DFT results

When Ba2Zn2SiIn in P-6m2 is calculated with MACE-MPA-0 (machine-learned potential) (remark: without LO-TO splitting), the highest optical phonon frequency at Γ is 195 cm-1.
We ran GGA-PBEsol on TiSrSb in I4/mmm (+1% biaxial strain in the (110) plane, other dimensions held) (remark: without LO-TO splitting) and found that its highest optical phonon frequency at Γ is 221 cm-1.
We ran BEEF-vdW on BaZrV2O8 in P-3m1 (remark: without LO-TO splitting) and found that its highest optical phonon frequency at Γ is 936 cm-1.
We ran HSE on W2TiSiC4 in P3m1 (+1% biaxial strain in the (0001) plane) (remark: without LO-TO splitting) and found that its highest optical phonon frequency at Γ is 734 cm-1.
When kesterite SnZnCu2S4 (-2.4% biaxial strain in the (001) plane) is calculated with GGA-PBEsol (remark: without LO-TO splitting), the highest optical phonon frequency at Γ is 349 cm-1. Experiment gives unstrained SnZnCu2S4 (I-4) a highest zone-centre phonon of 352 cm⁻¹ (single crystal, polarised Raman scattering).
We ran PET-OMAD-S (machine-learned potential) on Al6P5As in Pmm2 (remark: without LO-TO splitting) and found that its highest optical phonon frequency at Γ is 452 cm-1.
We ran PET-OMat-S (machine-learned potential) on MnCd2S3 in P63mc (on the lattice of Cd2ZnS3) (remark: without LO-TO splitting) and found that its highest optical phonon frequency at Γ is 319 cm-1.
We ran r²SCAN on Sn2PbSi5 in P-42m (on the lattice of Sn2GeSi5) (remark: without LO-TO splitting) and found that its highest optical phonon frequency at Γ is 475 cm-1.
When L12 Cu3Pt (+2.4% biaxial strain in the (001) plane) is calculated with HSE (remark: without LO-TO splitting), the highest optical phonon frequency at Γ is 223 cm-1.
We ran BLYP on cinnabar-type CdTe in P3121 (remark: without LO-TO splitting) and found that its highest optical phonon frequency at Γ is 155 cm-1. When CdTe (F-43m) is measured, the highest zone-centre phonon is 141 cm⁻¹ (Raman scattering).
We ran GGA-PBEsol on AlInSb2 in P3m1 (-2.25% biaxial strain in the (0001) plane) (remark: without LO-TO splitting) and found that its highest optical phonon frequency at Γ is 312 cm-1.
When In4GaP2Sb3 in R3m (on the lattice of In4GaAs2Sb3) is calculated with GGA-PBEsol (remark: without LO-TO splitting), the highest optical phonon frequency at Γ is 292 cm-1.
We ran r²SCAN on Ga2SiSe in I-42d (-0.5% biaxial strain in the (100) plane) (remark: without LO-TO splitting) and found that its highest optical phonon frequency at Γ is 413 cm-1.
When InGaBaS4 in P4/nbm (on the lattice of SrGaInS4) is calculated with GGA-PBEsol (remark: without LO-TO splitting), the highest optical phonon frequency at Γ is 374 cm-1.
We ran GGA-PBEsol on Ge3As4 in I-43d (remark: without LO-TO splitting) and found that its highest optical phonon frequency at Γ is 260 cm-1.
When hexagonal BN (+1.5% shear strain between [0001] and [1-100]) is calculated with GFN1-xTB (tight binding) (remark: doubtful: the differences between the cells may be largely numerical noise or rounding; without LO-TO splitting), the highest optical phonon frequency at Γ is 1255 cm-1. As measured, unstrained BN (hexagonal, P63/mmc) has a highest zone-centre phonon of 1370 cm⁻¹ (Lorentz oscillator parameters from literature infrared data).